When rhombohedral Ba2NiB6O12 (R-3, No. 148) is calculated with GGA-PBE (remark: doubtful), the effective mass of electrons is 5.39 m_0. When 6H-ZnS (P6_3mc, No. 186) is calculated with PBE+D3(BJ)+U, the effective mass of electrons is 0.18 m_0. When ZnS (F-43m) is measured, the electron mass is 0.2 m_e (infrared cyclotron resonance in pulsed fields). When tetragonal calcium strontium tin oxide (CaSrSn2O6) (P4/mmm, No. 123) (under an applied pressure of 12 GPa) is calculated with GGA-PBEsol, the effective mass of electrons is 0.25 m_0. When nordenskiöldine (CaB2SnO6) is calculated with LDA, the effective mass of electrons is 0.70 m_0.